[DFT-PBEsol] B8 beryllium telluride, at 5 GPa: volume = 17.6 Å³ per atom
[r2SCAN+SOC] TiCoNi2 (space group P4/mmm): magnetic moment = 0.20 μB per atom
[DFT (LDA)] NaLiSnF6 (space group P312): computed band gap = 4.81 eV
[WC] TiV2NbO8 (space group P2/m, monoclinic), at 7.5 GPa: density of states within about 0.4 eV of the Fermi level = 0.494 states/eV per atom, spin polarisation near the Fermi level = 89.71 %, largest spin moment on one atom = 1.027 μB
[DFT (LDA)] Li2HgSiS2Se2 (space group Fmm2, orthorhombic): formation energy = -0.84 eV per atom
[DFT-r2SCAN] modified spinel zinc silicate, -3.6% biaxial strain in the (100) plane: lattice constant a = 5.935 Å, lattice constant b = 11.10 Å, lattice constant c = 8.093 Å, density = 5.552 g/cm³, mean distance to the nearest neighbour = 1.770 Å, shortest distance from Si to its first shell of neighbours = 1.625 Å; vs experiment: Zn2SiO4 (Imma): a = 5.74, b = 11.507, c = 8.396 Å (diffraction, on the paper's own axes); unstrained Zn2SiO4 (beta (modified spinel), Imma): density 5.34 g/cm³
[DFT-r2SCAN] HoSH (space group P-6m2): formation energy = -1.61 eV per atom
[DFT-PBEsol] Co3Cu3Sn2 (space group Pmmm, orthorhombic), -1% uniaxial strain along [010]: lattice constant a = 3.772 Å, lattice constant b = 3.743 Å, lattice constant c = 7.271 Å, density = 9.784 g/cm³, mean distance to the nearest neighbour = 2.606 Å, shortest distance from Sn to its first shell of neighbours = 2.605 Å
[DFT (LDA)] indium monosulfide, freestanding sheet: mean in-plane Young's modulus of the sheet = 59.85 N/m
[BEEF-vdW] U3RuRh2Sn3 (space group P-6, hexagonal): density of states within about 0.2 eV of the Fermi level = 1.440 states/eV per atom, spin polarisation near the Fermi level = 70.53 %, largest spin moment on one atom = 2.155 μB
[AM05] Hf2PdNi3Al2 (space group P3m1, trigonal) (remark: doubtful: it includes the strain energy of another functional's geometry): formation energy = -0.68 eV per atom
[DFT (LDA)] SnPbSe2 (space group P4/mmm, tetragonal) (remark: doubtful: it includes the strain energy of another functional's geometry): formation energy = -0.45 eV per atom